{"formula": "As₂SO₂", "sg": "#1", "case": "P1 order with 44% unlike pairs", "xc": "r²SCAN+D3(BJ)", "heat of formation [eV atom⁻¹]": -0.88}
{"formula": "NbBaF₆", "sg": "#225", "xc": "PET-MAD-S 1.6 (machine-learned potential)", "K_0 [GPa]": 43}
{"formula": "PuSe", "sg": "Pm-3m", "xc": "DFT-PBEsol", "V/N [A^3/atom]": 21.5, "observed": "PuSe (Fm-3m): volume = 24.05 Å³/atom (diffraction)"}
{"formula": "Co2AlSi", "sg": "Fm-3m", "case": "spins alternating (110) planes", "xc": "WC", "magnetic moment [Bohr magnetons per atom]": 0.00}
{"formula": "Cd₇S₅Se₂", "sg": "#12", "xc": "DFT-HSE06", "remark": "doubtful: it includes the strain energy of another functional's geometry", "heat of formation [eV atom⁻¹]": -0.63}
{"formula": "Zn₂Mg₂S₃Te", "sg": "#160", "xc": "TASK", "hole effective mass (harmonic mean over directions) [m_e]": 0.468}
{"formula": "CuLi₂PS₄", "sg": "#121", "xc": "DFT-r2SCAN", "calculated energy gap [eV]": 1.95}
{"formula": "Nb4Al3", "sg": "I4/mmm", "case": "+1.5% biaxial strain in the (001) plane", "xc": "PET-OMat-S (machine-learned potential)", "V/N [A^3/atom]": 18.0}
{"formula": "TiBaAs₂", "sg": "#194", "xc": "DFT (LDA)", "remark": "doubtful: it includes the strain energy of another functional's geometry", "heat of formation [eV atom⁻¹]": -1.00}
{"formula": "Pb₂SBr₂", "sg": "#166", "xc": "DFT (LDA)", "remark": "doubtful: it includes the strain energy of another functional's geometry", "heat of formation [eV atom⁻¹]": -0.91}
{"formula": "In₂BaO₄", "sg": "#166", "case": "+3.6% shear strain between [1-100] and [11-20]", "xc": "PET-OMAD-S+D3(BJ) (machine-learned potential)", "E_strain [meV per atom]": 1.026, "stress in shear [GPa]": 0.561}
{"formula": "HfWSi2C4", "sg": "P3m1", "case": "P3m1 order with 10% unlike pairs", "xc": "DFT-r2SCAN", "heat of formation [eV atom⁻¹]": -0.02}
{"formula": "FeTi₇N₂", "sg": "#225", "xc": "MACE-MPA-0 (machine-learned potential)", "remark": "not the ground state", "K_0 [GPa]": 151}
{"formula": "Pt₆Ti₂B", "sg": "#225", "xc": "DFT-r2SCAN", "density [g/cm³]": 15.98, "average nearest-neighbor distance [Å]": 2.265, "length of lattice vector a [Å]": 8.097, "mean radius of the first coordination shell around the platinum site [Å]": 2.093}
{"formula": "C₆H₅FN₂", "sg": "#2", "xc": "r²SCAN+D4", "heat of formation [eV atom⁻¹]": -0.19}
{"formula": "MoW₂S₆", "case": "ultrathin sheet", "xc": "DFT-r2SCAN", "heat of formation [eV atom⁻¹]": -0.93}